Simulation summary

## 3C-SiC, +3% biaxial (111) strain at constant perpendicular cell length
PBE results
hole conductivity effective mass (directional harmonic mean): 0.499 m₀
ΔE vs. the undeformed cell: 31.52 meV atom⁻¹
mean biaxial stress (tension positive): 15.27 GPa
observed: unstrained SiC (3C, F-43m): hole mass 0.45 m_e

## alpha-Si$_{3}$N$_{4}$, +1.6% [0001] uniaxial strain
PBEsol results
V/N: 10.6 Å3/atom
observed: unstrained Si3N4 (P31c): volume 10.49 Å³/atom (diffraction)

## NaCl-type CdTe
SevenNet-0 (machine-learned potential) results
energy difference ΔE with respect to the zincblende phase: 172.2 meV atom⁻¹

## MoPb$_{2}$ [P6$_{2}$22, No. 180]
LDA results
ρ$_{calc}$: 13.44 g/cm3
average nearest-neighbour interatomic distance: 2.929 Å
unit-cell edge length a: 5.403 Å
c: 7.482 Å
average Pb-site bond length (10 nearest neighbors): 3.051 Å

## RbScO$_{2}$ [P6$_{3}$/mmc, No. 194], (0001) plane strained biaxially by -3%
r2SCAN results
electron effective mass: 0.60 m₀

## ordered Ga$_{0.5}$Al$_{0.5}$As [R3m, No. 160]
PBEsol results
unit-cell edge length a: 4.012 Å
c: 39.27 Å
ρ$_{calc}$: 4.487 g/cm3
average nearest-neighbour interatomic distance: 2.454 Å
shortest Al–neighbor distance in the first coordination shell: 2.455 Å
maximum first-shell Al–neighbour separation r$_{max}$: 2.463 Å

## ZrRe2Mo [P2/m], at 10 GPa
PBE results
N(E) within ~0.2 eV of E$_{F}$: 0.631 states/eV per atom
mean Fermi velocity ⟨v$_{F}$⟩: 5.734 10⁵ m/s

## ordered HgCl$_{0.5}$I$_{0.5}$ [I4mm, No. 107], +1% [110] uniaxial strain
r2SCAN+D3(BJ) results
ΔE vs. the undeformed cell: 0.216 meV atom⁻¹
uniaxial stress σ (positive in tension): 0.289 GPa

## GeSe [F$\bar{4}$3m, No. 216]
LDA results
V/N: 29.1 Å3/atom
observed: GeSe (Pnma): volume 22.57 Å³/atom (diffraction)

## Sn2GeSeTe2 [P-3m1], -1.5% biaxial strain in the (10-10) plane
LDA results
ΔE vs. the undeformed cell: 3.867 meV atom⁻¹
mean biaxial stress (tension positive): -1.521 GPa

## Na$_{2}$LiCo$_{3}$O$_{6}$ [C2/m, No. 12], (001) plane strained biaxially by +3%
LDA results
calculated E$_{g}$ (direct): 0.678 eV

## Ga$_{2}$AlSb$_{3}$ [Imm2, No. 44]
vdW-DF-cx results
calculated E$_{g}$ (direct): 0.317 eV